Simulation summary

A neutral missing Ti atom (v_Ti) in TiMo2Si6 [C222] (36-atom cell) was studied in GGA-PBE, where its average outward displacement of the defect's nearest neighbors equals -0.053 Å and its largest atomic shift in the host crystal equals 0.117 Å.

Within GGA-PBEsol, In3GaBi4 [I-42m] is found to have a mean atomic volume of 28.4 Å^3/atom.

A neutral H interstitial (H_i) in fcc platinum (27-atom cell, from the pure elements) was studied in MS2 (remark: doubtful: it includes the strain energy of another functional's geometry), where its E_form equals 0.72 eV.

A substitutional In impurity at the Mo site (In_Mo) (12-fold site) in Ta2Mo2S5Te3 [Cm] (25% In) was studied in PBE+D3(BJ) (remark: doubtful: the average over energy may be far from the value at the Fermi level itself, and can even change the other way), where its density of states within about 0.4 eV of the Fermi energy equals 0.334 states/eV per atom.

The (0001) surface of MoRu3 [P63/mmc] (6.4 Å film) was studied in GGA-PBEsol (remark: doubtful: it includes the strain energy of another functional's geometry), where its surface energy per unit area equals 2.89 J/m².

PbCdTe2(11-20) [R-3m] (8.8 Å film) was studied in DFT-LDA, where its ionization potential (IP) equals 4.91 eV.

Within GGA-PBEsol, MgCd2SeTe2(0 1 0) [Cm] (4.5 Å film) is found to have an electron affinity (EA) of 3.45 eV.

Within GGA-PBEsol, the (0001) surface of alpha-Ga2O3 [R-3c] (6.7 Å film) is found to have an ionization potential (IP) of 7.25 eV.

Mo4ReS10 [Cm] was studied in PBE+D3(BJ) (remark: doubtful), where its density of states within about 0.4 eV of the Fermi energy equals 0.286 states/eV per atom.

Ga3Al2P2As3(11-20) [R3m] (6.0 Å film) was studied in GGA-PBE, where its surface energy per unit area equals 0.71 J/m².

ScSnGeSbSe5 [P3m1] was studied in GGA-PBEsol, where its effective mass of electrons equals 0.53 m0.

zirconium(IV) oxide(1 0 0) [P4_2/nmc] (14.3 Å film) was studied in GGA-PBE, where its electron affinity (EA) equals 2.22 eV. In experiments on ZrO2 (phase not stated), the electron affinity is 2.5 eV.

Within PBE0@PBE, a sheet of boron nitride [P-6m2] (3 layers) is found to have a calculated lowest direct bandgap of 6.687 eV. Experiment gives BN (hexagonal (layered), P63/mmc) a smallest direct gap of 6.42 eV (film, 300 K, photocurrent excitation spectroscopy).

Within LAK, a substitutional Sb impurity at the Sn site (Sb_Sn) (next to 2 C) in Sn2Si2CGe3 [Pm] (25% Sb) is found to have a density of states within about 0.4 eV of the Fermi energy of 0.099 states/eV per atom.

MgLiP(10-10) [P-62m] (22.7 Å film) was studied in RPBE, where its ionization potential (IP) equals 3.72 eV.

Within PET-OMat-S+D3(BJ) (machine-learned potential), a substitutional Si impurity at the Al site (Si_Al) in cadmium aluminum sulfide [I4_1/amd] (1 in 8) is found to have a ΔE_sub of 2.27 eV.

The (010) surface of Nb2AsP [Imm2] (5.1 Å film) was studied in PET-OMat-S (machine-learned potential), where its surface energy per unit area equals 2.36 J/m².

In4NP2As [R3m] was studied in DFT-LDA (remark: doubtful: it includes the strain energy of another functional's geometry), where its formation enthalpy equals -0.09 eV/atom.

Within r²SCAN, a sheet of In3Al2GaS3Se3 is found to have a calculated band gap of 2.44 eV.

Within r²SCAN, a neutral O interstitial in AlTaN2O [Cc] (40-atom cell, from the pure elements) (remark: doubtful: it includes the strain energy of another functional's geometry) is found to have an E_form of -0.30 eV.

Na6O2BrI [P4/mmm] was studied in GGA-PBE, where its cell parameter a equals 4.675 Å, its c-axis length equals 9.350 Å, its mass density equals 3.061 g/cc, its mean nearest-neighbour (NN) spacing equals 2.520 Å and its avg. distance from Br to its 12 NNs equals 3.274 Å.

Within SevenNet-0+D3(BJ) (machine-learned potential), a neutral missing Mg atom (v_Mg) in CdI2-type anhydrous magnesium chloride (under +1% of biaxial strain in the (0001) plane, 72-atom cell, Mg-rich) is found to have an E_form of 5.77 eV.

Within GGA-PBE, YTaC2(11-20) [R-3m] (4.9 Å film) is found to have a density of states within about 0.2 eV of the Fermi energy of 0.497 states/eV per atom.

Within PBE+D3(BJ), a sheet of Bi3SbSe3Te3 [Cm] (2 layers) is found to have a m_h* (harmonic average over directions) of 0.242 m0.